Calculated properties

compound	space group	system	method	remark	result	measured
LaYSc2O6	R32, #155	-	r2SCAN	-	volume 13 Å³ per atom	-
β-Ti3Au	Pm-3n, #223	(001) plane strained biaxially by +1.6%	EAM (force field)	-	energy relative to the unstrained cell 6.001 meV/atom; mean in-plane stress, positive in tension 3.163 GPa	-
ordered Sn0.625Si0.375	Cm, #8	strained +2.25% in shear between [010] and [001]	AM05	-	energy relative to the unstrained cell 1.441 meV/atom; shear stress 0.727 GPa	-
SrLa2Sn3O9	P-3m1, #164	P = 2.5 GPa	PBEsol	-	density of states within about 0.4 eV of the Fermi level 0.452 states/eV per atom	-
GeSb2Te4	-	sheet	PBE	doubtful	ionization energy 4.6 eV	-
BVC2	R3m	-	MACE-MPA-0 (machine-learned potential)	without LO-TO splitting	highest zone-center phonon 624 cm⁻¹	-
1T-SnSe2	-	+3% biaxial strain parallel to (0001), zero out-of-plane strain	PBE+D3(BJ)	-	mean distance to the nearest neighbour 2.768 Å; shortest distance from Se to its first shell of neighbours 2.768 Å; longest distance from Se to its first shell of neighbours 2.768 Å	-
SnGeSTe	R3m, #160	-	rev-vdW-DF2	-	electron effective mass 0.28 electron masses	-
tetragonal ZrAl3	-	-	r2SCAN	-	lattice constant a 3.997 Å; lattice constant c 17.22 Å; density 4.155 g/cm³; mean distance to the nearest neighbour 2.828 Å; shortest distance from Al to its first shell of neighbours 2.827 Å; longest distance from Al to its first shell of neighbours 3.017 Å	a = 4.01, c = 17.3 Å (D0_23), density 4.1 g/cm³ (tetragonal)
chalcopyrite-type LiPN2	-	-	PBE	-	hole mass (harmonic mean over directions) 1.266 m_e	-
Pd2Ge	Pnma, #62	-	PBE	-	density 10.14 g/cm³; mean distance to the nearest neighbour 2.487 Å; lattice constant a 6.523 Å; lattice constant b 3.762 Å; lattice constant c 7.618 Å; mean distance from the Pd site to its 13 nearest neighbours 2.909 Å	Pd2Ge (Fe2P type, P-62m): density 10.69 g/cm³ (X-ray density)
ordered Ta0.5Nb0.5Sb	Imm2, #44	-	r2SCAN	without LO-TO splitting	highest zone-center phonon 228 cm⁻¹	-
TaNb2N3	P-3m1, #164	P = 7.5 GPa	r2SCAN	-	volume 10 Å³ per atom	-
As2O3	P42/mcm	-	PET-MAD-S 1.6 (machine-learned potential)	-	volume 12 Å³ per atom	As2O3 (P21/c): volume 16.25 Å³/atom (100 K, diffraction)
NbVN2	P-62m	-	PBEsol	-	volume 10 Å³ per atom	-
In3Al3N5P	P3m1, #156	(0001) plane strained biaxially by +0.8%	PET-OMAD-S (machine-learned potential)	-	energy relative to the unstrained cell 0.856 meV/atom; mean in-plane stress, positive in tension 1.262 GPa	-
Ga5InN6	P4/mmm, #123	-	r2SCAN	-	volume 10 Å³ per atom	-
SiGe	P3m1	-	RPBE	-	volume 23 Å³ per atom	-
GaBNAs	P-6m2, #187	P = 1.5 GPa	PBE+D3(BJ)	-	volume 16 Å³ per atom	-
ordered Si2.5Ge0.5N4	Pm, #6	-	MS2	-	calculated smallest direct gap 4.459 eV	-
FeTi2S2Se2	C2/m, #12	-	r2SCAN+rVV10	-	density of states at the Fermi level 0.521 states/eV per atom	-
B2 CoGa	Pm-3m, #221	(110) plane strained biaxially by +1%	PBE	-	volume 12 Å³ per atom	unstrained CoGa (Pm-3m): volume 11.98 Å³/atom (diffraction)
In3GaSe3S	P3m1, #156	-	HSE06	-	calculated band gap 1.2 eV	-
ordered Ta0.5Nb0.5N	P-6m2, #187	P = 3 GPa	PBEsol	-	lattice constant a 2.944 Å; lattice constant c 5.520 Å; density 12.10 g/cm³; mean distance to the nearest neighbour 2.188 Å; shortest distance from N to its first shell of neighbours 2.186 Å; longest distance from N to its first shell of neighbours 2.193 Å	-